First-principles data

With SevenNet-0 (machine-learned potential), we obtain for 2H-indium arsenide (+2% biaxial strain in the (0001) plane) (remark: without LO-TO splitting) a maximum zone-center phonon frequency (no LO-TO splitting) of 185 cm^-1. Experimentally, InAs (P63mc) has a highest zone-centre phonon of 217.2 cm⁻¹ (nanostructure, 78 K, Raman scattering).
With DFT (PBEsol), we obtain for ordered LaScSn0.5Si0.5 in I4mm, no. 107 (+1% biaxial strain in the (001) plane) a calculated band gap of 0.00 eV.
With DFT (PBEsol), we obtain for CdMnTe2 in Cm, no. 8 (+2.25% shear strain between [100] and [010]) an avg. NN distance r_NN of 2.704 Å, a smallest first-neighbour distance of cadmium of 2.790 Å and a largest Cd–ligand distance in the first coordination shell of 2.812 Å.
Calculations on C15 CaAl2 in Fd-3m (at 1.5 GPa) with DFT-LDA yield a density of electronic states g(E) within roughly 0.2 eV on either side of the Fermi level of 0.473 states/eV per atom.
With SevenNet-0 (machine-learned potential), we obtain for CaIrSi3 in I4mm an atomic volume of 17.6 Å³/atom.
With DFT-LDA, we obtain for ordered In0.5Ga0.5P in P3m1, no. 156 (-0.8% uniaxial strain along [0001]) an a-axis length of 3.961 Å, a lattice parameter c of 12.99 Å, a density of 4.636 g/cm^3, an avg. NN distance r_NN of 2.395 Å, a smallest first-neighbour distance of phosphorus of 2.330 Å and a largest P–ligand distance in the first coordination shell of 2.515 Å.
With r2SCAN meta-GGA, we obtain for WSiC2 in P3m1 a density of electronic states g(E) within roughly 0.2 eV on either side of the Fermi level of 0.367 states/eV per atom.
Calculations on Ge2Bi2STe4 in Cm, no. 8 with PW91 yield a calculated min. direct gap of 0.205 eV.
With DFT (PBE), we obtain for BaMgOS in R3m, no. 160 (on the lattice of SrMgOS) a calculated band gap of 2.35 eV.
With RPBE, we obtain for ZrVN2 in P-3m1, no. 164 (-4.5% biaxial strain in the (0001) plane) an atomic volume of 10.4 Å³/atom.
With SevenNet-0 (machine-learned potential), we obtain for lutetium scandate in P2/m, no. 10 a lowest optical phonon frequency at Γ (imaginary shown as negative) of 75.23 cm^-1.
With DFT (PBE), we obtain for ordered Mg0.25Hg0.25Zn0.5S in P3m1, no. 156 an atomic volume of 22.5 Å³/atom.
Calculations on GaAlSb2 in R3m (-1.5% uniaxial strain along [11-20]) with DFT (PBEsol) yield a calculated band gap of 0.25 eV.
Calculations on ZrAlB4 in Pmmm with DFT-LDA yield a density of electronic states g(E) within roughly 0.2 eV on either side of the Fermi level of 0.153 states/eV per atom.
With PET-OMat-S (machine-learned potential), we obtain for ordered PtNiGe0.5Si1.5 in Pm, no. 6 an atomic volume of 14.1 Å³/atom.
Calculations on GeSiCSn in Pmm2, no. 25 with DFT (PBE) yield an atomic volume of 18.6 Å³/atom.